Within PW91, NaAlO2 (space group Fd-3m) is found to have a volume of 16 A^3/atom. LaScGa2O6 (space group I-42m) was studied in r2SCAN meta-GGA, where its volume equals 11 A^3/atom. Within DFT (PBE), B2S2Te (space group I4_1md) (at 3 GPa) is found to have a volume of 16 A^3/atom. WMoO6 (space group Cmm2) (-1.5% uniaxial strain along [001]) was studied in DFT (PBEsol), where its volume equals 14 A^3/atom. Within PBE+U, PtFeSn2O6 (space group Cmmm) is found to have a volume of 13 A^3/atom. Within revPBE+D3(BJ), Cd5Hg3S4Se4 (space group R3m) is found to have a volume of 27 A^3/atom. Within GFN1-xTB (tight binding), Ga2Al4NAs5 (space group P3m1) is found to have a volume of 21 A^3/atom. In3BAs4 (space group Pm) (+4.5% uniaxial strain along [010]) was studied in DFT-LDA, where its volume equals 24 A^3/atom. Ti2VC2N (space group I4mm) was studied in PET-OMat-S (machine-learned potential), where its volume equals 10 A^3/atom. Ba2FeTaO6 (space group P4/mmm) (-1.2% uniaxial strain along [100]) was studied in MACE-MPA-0 (machine-learned potential) (remark: not the ground state), where its volume equals 14 A^3/atom. Within DFT (PBEsol), zinc-blende SiGe (space group F-43m) (-0.5% biaxial strain in the (001) plane) is found to have a volume of 21 A^3/atom. PdPb2 (space group I4/mcm) was studied in MACE-MPA-0 (machine-learned potential), where its volume equals 24 A^3/atom. Measurements on it find a volume of 22.95 Å³/atom (diffraction). Within DFT (PBEsol), Ni2Cu2N (space group P4/mmm) (-0.8% uniaxial strain along [110]) is found to have a volume of 10 A^3/atom. ZrMoN2 (space group P-3m1) was studied in DFT (PBE), where its volume equals 11 A^3/atom. Within DFT (PBEsol), ScGaN2 (space group P4/mmm) is found to have a volume of 10 A^3/atom. Within DFT (PBE), Ta6Mn16Si7 (space group R-3m) is found to have a volume of 13 A^3/atom. zinc-blende ZnS (space group F-43m) was studied in r2SCAN meta-GGA, where its volume equals 20 A^3/atom. In the lab, ZnS (F-43m) shows a volume of 19.78 Å³/atom (diffraction). Sr2MnCoO6 (space group Fm-3m) (-1.6% uniaxial strain along [110]) was studied in DFT (PBE), where its volume equals 11 A^3/atom. Within MACE-MPA-0 (machine-learned potential), Fe3CoNi8 (space group Pmmm) (-2.4% biaxial strain in the (001) plane) is found to have a volume of 11 A^3/atom. PbSn4Se5 (space group I4/mmm) (+1.5% uniaxial strain along [100]) was studied in PET-OMAD-S (machine-learned potential), where its volume equals 27 A^3/atom. Within DFT (PBEsol), Ga3AlSb4 (space group Cm) (Cm order with 46% unlike pairs) is found to have a volume of 29 A^3/atom. Within DFT (PBEsol), Fe7IrMnNi5 (space group P4mm) (remark: doubtful) is found to have a volume of 11 A^3/atom. Pb4GeSn3 (space group P2) was studied in DFT (PBEsol), where its volume equals 36 A^3/atom. Within DFT (PBE), zinc-blende BP (space group F-43m) is found to have a volume of 12 A^3/atom. Experiment gives it a volume of 11.68 Å³/atom (diffraction). W3Ni2Al4 (space group C222) was studied in DFT-LDA, where its volume equals 14 A^3/atom. SiGeO4 (space group I4_1md) (-1% uniaxial strain along [001]) was studied in r2SCAN meta-GGA, where its volume equals 9 A^3/atom. Within PET-MAD-S 1.6 (machine-learned potential), Cs2AuSbCl6 (space group P4/mmm) is found to have a volume of 32 A^3/atom. Within DFT (PBE), Tl2CdSnTe4 (space group I-42m) (-0.75% uniaxial strain along [110]) is found to have a volume of 34 A^3/atom. In experiments on unstrained Tl2CdSnTe4 (I-42m), the volume is 32.02 Å³/atom (175 K, diffraction). Within SevenNet-0 (machine-learned potential), Zr3CN2 (space group P-3m1) (-2% biaxial strain in the (0001) plane) is found to have a volume of 12 A^3/atom. Within DFT-LDA, rock-salt TiN (space group Fm-3m) (-1.5% biaxial strain in the (001) plane) is found to have a volume of 9 A^3/atom. When unstrained TiN (Fm-3m) is measured, the volume is 9.49 Å³/atom (diffraction). orthorhombic BaI2 (space group Pnma) (+0.75% uniaxial strain along [100]) was studied in DFT (PBE), where its volume equals 44 A^3/atom. When unstrained BaI2 (Pnma) is measured, the volume is 42.18 Å³/atom (diffraction). Sc2YN3 (space group P-3m1) was studied in DFT-LDA, where its volume equals 12 A^3/atom.